Task: estimate the r2SCAN result for In4AlP2Sb3 (R3m) (remark: doubtful).
Answer: average DOS within approximately ±0.2 eV of the Fermi level 0.020 states/eV per atom

Task: estimate the PBE+D3 result for calcium carbonate (Pnma) (+0.8% biaxial strain parallel to (001)).
Answer: average electron effective mass 1.34 m0

Task: estimate the HSE06@PBE result for Li2PbMgP2O8 (P-3) (+1.6% strain applied along the [11-20] axis).
Answer: calculated E_g 6.38 eV

Task: estimate the MS2 result for yttrium oxytelluride (I4/mmm).
Answer: calculated direct gap E_g,dir 2.539 eV

Q: What does LDA give for HgAl3 (P-6m2) (remark: doubtful)?
A: The ⟨v_F⟩ is 10.60 10⁵ m/s.

Q: What does rigid-ion Morse (force field) give for Zr2TiSiO8 (I-4m2)?
A: The volume per atom is 11.6 Å^3/atom.

Q: What does rev-vdW-DF2 give for CdZnSeTe (Pmm2) (+1% biaxial strain parallel to (001))?
A: The strain energy per atom is 1.295 meV/atom and the half-trace of the in-plane stress tensor (compression negative) is 0.477 GPa.

Q: What does PBEsol give for MgZn7Te8 (Pm)?
A: The heat of formation is -0.44 eV/atom.

Q: What does HSE06 give for Sc2TaNbO8 (P2) (+4.5% shear deformation between [010] and [100])?
A: The calculated direct gap E_g,dir is 5.288 eV.

Task: estimate the vdW-DF-cx result for In2Si2O7 (C2/m) (remark: doubtful: it includes the strain energy of another functional's geometry).
Answer: heat of formation -2.36 eV/atom

Q: What does LAK give for Ta2Nb2CN3 (Cm) (remark: doubtful: it includes the strain energy of another functional's geometry)?
A: The heat of formation is -0.94 eV/atom.

Q: What does LDA give for rock-salt NbC (Fm-3m)?
A: The average DOS within approximately ±0.2 eV of the Fermi level is 0.372 states/eV per atom and the ⟨v_F⟩ is 7.998 10⁵ m/s.

Task: estimate the PBEsol result for tetragonal WSi2 (I4/mmm) (-1% uniaxial strain along [100]) (remark: without LO-TO splitting).
Answer: ω_max(Γ) 450 1/cm
Measurements on WSi2 (I4/mmm) find a highest zone-centre phonon of 450 cm⁻¹ (film, Raman scattering).

Q: What does r2SCAN give for Ge3Si3N8 (Cc) (remark: doubtful)?
A: The hole conductivity effective mass (directional harmonic mean) is 1.368 m0.

Task: estimate the PBEsol result for MnCo8Ni (P3m1) (remark: doubtful).
Answer: heat of formation 0.01 eV/atom

Task: estimate the PBE result for In2GaAl3As6 (P3m1).
Answer: Voigt–Reuss–Hill shear modulus 32.99 GPa, Hill Young's modulus E_H 83.36 GPa, elastic constant C11 106.1 GPa, elastic constant C12 39.45 GPa and elastic constant C13 27.77 GPa

Task: estimate the PET-OMat-S (machine-learned potential) result for Ta2Cr3CN4 (Amm2).
Answer: volume per atom 9.3 Å^3/atom

Task: estimate the PBE result for ZnTe (F-43m) (+1% biaxial strain in the (001) plane).
Answer: strain energy per atom 1.104 meV/atom and half-trace of the in-plane stress tensor (compression negative) 0.592 GPa

Q: What does r2SCAN+D3(BJ)-ATM give for Janus SnSSe (P3m1)?
A: The compression modulus is 32 GPa.

Q: What does PBEsol give for HFeO2 (Pmn21) (+1.6% biaxial strain parallel to (001))?
A: The net magnetization is 0.25 μB per atom.

Task: estimate the SevenNet-0 (machine-learned potential) result for La4CuGaO8 (C2/m).
Answer: heat of formation -2.76 eV/atom

Q: What does PBE+D3 give for In4Se3S (P3m1) (P3m1 order with 0% unlike pairs)?
A: The hole conductivity effective mass (directional harmonic mean) is 0.139 m0.

Task: estimate the PBE result for IGZO (R3m) (+0.75% biaxial strain parallel to (0001)).
Answer: strain energy per atom 1.025 meV/atom and half-trace of the in-plane stress tensor (compression negative) 1.800 GPa

Q: What does PBE give for a free-standing 2D crystal of TaNbTe4?
A: The electron work function is 4.96 eV.

Q: What does PBEsol give for SrCuHfO4 (I4mm) (under an applied pressure of 10 GPa)?
A: The ΔV/V is -5.679 %.

Task: estimate the PBE result for CrAs2P2 (P21/c).
Answer: maximum site-projected spin moment 2.060 μ_B

Q: What does PBEsol give for RuNi (R-3m)?
A: The heat of formation is 0.16 eV/atom.

Task: estimate the LDA result for Zr2Br5Cl3 (P1) ((010) in-plane biaxial strain of +2.4%, no out-of-plane cell relaxation) (remark: doubtful).
Answer: hole conductivity effective mass (directional harmonic mean) 1.500 m0

Task: estimate the r2SCAN result for Ge5SiN8 (F-43m).
Answer: volume per atom 9.6 Å^3/atom

Task: estimate the r2SCAN+D3(BJ) result for AuCdSn2 (P-6m2) (+2.4% strain applied along the [11-20] axis).
Answer: calculated E_g 0.00 eV

Task: estimate the PBEsol result for cubic BaTiO3 (Pm-3m) (+5.4% shear strain between [001] and [110]).
Answer: hole conductivity effective mass (directional harmonic mean) 0.575 m0

Task: estimate the PBEsol result for PdCd (P-6m2).
Answer: average DOS within approximately ±0.2 eV of the Fermi level 0.405 states/eV per atom and ⟨v_F⟩ 7.913 10⁵ m/s